DFT results

defect chalcopyrite CdGa2S4 (I-4) by an optimally tuned hybrid with spin-orbit coupling → calculated electronic band gap 3.94 eV; vs measured: band gap 3.44 eV